Simulation summary

Crystal  Symmetry  System  Functional  Result  experimental value
GaAl₂N₃  Cmc2₁, no. 36  -  DD-r2SCANH with spin-orbit coupling  calculated energy band gap 5.63 eV  GaAl2N3 (alloy, P63mc): band gap 4.87 eV (film, optical transmittance and reflectance)
Mg₂V₂O₇  C2/c, no. 15  -  r2SCAN  energy gain on self-trapping of an excess electron 0.59 eV; self-trapped electron level depth 1.39 eV; depth of the self-trapped electron level on V 1.39 eV  -
alpha-BaZr(PO₄)₂  C2/m, no. 12  -  DD-RSH-CAM  calculated electronic band gap from the dielectric-dependent range-separated hybrid DD-RSH-CAM 8.70 eV  -
HfCo₂Si₂  I4/mmm, no. 139  -  r2SCAN  shear modulus μ 123 GPa; E-modulus 309 GPa  -
Ba2HfO4  I4/mmm  (001) surface  r2SCAN+rVV10  ionization potential (IP) 3.88 eV  -
Mn5Ga2Si  I4/mmm  -  r2SCAN  calculated density 7.17 g cm⁻³; energy above the convex hull of competing phases 48 meV per atom; cohesive energy 3.53 eV atom⁻¹; DOS at the Fermi level 0.44 per eV per atom  -
CNSOF₅  P-1, no. 2  (01-1) face  r2SCAN+rVV10  E_surf 0.14 J/m2  -
Y₃InO₆  R-3, no. 148  -  r2SCAN+rVV10  volume 14.4 A^3/atom  -
CaSb₂O₄  C2/m, no. 12  (100) face  r2SCAN+rVV10  electron affinity at the semilocal level 2.19 eV; ionisation potential from a semi-local functional 5.22 eV  -
ZrPd₂Cu  Pmmn, no. 59  (100) face  r2SCAN  work function 4.22 eV  -
Ba₃In₂O₆  I4/mmm, no. 139  -  HSE06  calculated minimum direct band gap 2.89 eV; calculated E_gap with SO coupling 2.14 eV; calculated density 6.44 g cm⁻³; energy above the convex hull of competing phases -7 meV per atom  band gap 2.8 eV (tetragonal, powder)
Sr₆ZrO₈  Fm-3m, no. 225  -  HSE06  E_form -2.97 eV atom⁻¹  -
Mg16OTe8S7  I-4  -  HSEsol  E_form -1.31 eV atom⁻¹  -
KZnAs  P6₃/mmc, no. 194  -  G0W0 with spin-orbit coupling  calculated energy band gap 1.27 eV  -
Ti₂IrGa₃  P6₃/mmc, no. 194  (11-20) face  the study of adsorption in HSE06+D4 (starting from r2SCAN's structures)  chlorine adsorption energy E_ads at the HSE06-D4 level -2.503 eV  -
Y₂Rh₃Ga  R-3m, no. 166  -  r2SCAN  E_form -0.90 eV atom⁻¹  -